DFT results

orthorhombic KCrCl3 [Ibam] by r²SCAN+U -> net magnetic moment μ 0.80 μB per atom
NaCaFe4P4 [Cmmm] by r²SCAN+rVV10 -> calculated density 4.79 g cm⁻³, cohesive energy per atom 4.31 eV atom⁻¹, total density of states (TDOS) at E_F 0.406 per eV per atom
cubic Ba2BiMnO6 [Fm-3m] by r²SCAN -> atomic volume 14.0 Å3/atom
chalcopyrite CdSiAs2 [I-42d] by HSEsol -> calculated band gap E_g 1.54 eV; vs measured: band gap = 1.55 eV (chalcopyrite, at Γ)
tetragonal LuOI [P4/nmm] by PBE -> net magnetic moment μ 0.00 μB per atom
tetragonal CuO [P42/m] by r²SCAN+rVV10 -> calculated density 6.68 g cm⁻³, energy relative to competing phases 51 meV/atom, cohesive energy per atom 4.24 eV atom⁻¹, total density of states (TDOS) at E_F 0.09 per eV per atom; vs measured: CuO (C2/c): cohesive energy = 744.8 kJ/mol, or 3.86 eV per atom (standard enthalpy of atomisation at 298 K); CuO (monoclinic, C2/c): density = 6.4 g/cm³ (298 K)
orthorhombic Na4Mn2O5 [Fddd] by r²SCAN -> net magnetic moment μ 0.00 μB per atom
CuCo2F9 [C2] by r²SCAN+U -> formation energy from the elements -1.96 eV atom⁻¹
trigonal MgZrF6 [P-31c] by r²SCAN0 -> formation energy from the elements -4.07 eV atom⁻¹
monoclinic HfSeS2 [P21/m] by HSE06+D3 -> formation energy from the elements -1.29 eV atom⁻¹
orthorhombic AgBiSBr2 [Cmcm] by HSE06 -> calculated min. direct gap 1.39 eV
orthorhombic PbGeS3 [Cmce] by r²SCAN -> calculated min. direct gap 2.29 eV; vs measured: PbGeS3 (monoclinic, P21/c): band gap = 2.57 eV
Li2PbGeS4 [I-42m] by PBE -> calculated band gap E_g 2.20 eV; vs measured: optical gap = 2.41 eV (reported as an indirect gap, at an unstated temperature)
orthorhombic Lu(CN2)Cl [Fmmm] by PBE -> calculated min. direct gap 3.63 eV
AuIrF8 [C2] by r²SCAN -> calculated band gap E_g 0.55 eV
SnReF8 [P4/mmm] by r²SCAN+rVV10 -> formation energy from the elements -2.42 eV atom⁻¹
orthorhombic Sr2IrO4 [Cmce] by r²SCAN -> formation energy from the elements -2.19 eV atom⁻¹
orthorhombic MnGeO4 [Pnc2] by r²SCAN -> maximum atomic magnetic moment μ_max 2.42 μ_B, magnetization 0.00 T, energetic preference for ferromagnetism over the lowest-lying alternative ordering -19 meV per magnetic atom
rhombohedral CsP2 [R-3m] by r²SCAN -> atomic volume 34.0 Å3/atom
rhombohedral BaLu3ZrN5 [R3m] by HSE06 -> calculated band gap E_g 0.78 eV
orthorhombic RbGd2CuSe4 [Cmcm] by PBE -> atomic volume 27.4 Å3/atom; vs measured: volume = 26.63 Å³/atom (diffraction)
Sr5CuF12 [Cmm2] by r²SCAN -> formation energy from the elements -3.78 eV atom⁻¹
hexagonal KBaAs [P63/mmc] by optB86b-vdW -> calculated band gap E_g 0.58 eV
ScOCl [P4/nmm] by HSE06 -> calculated min. direct gap 5.83 eV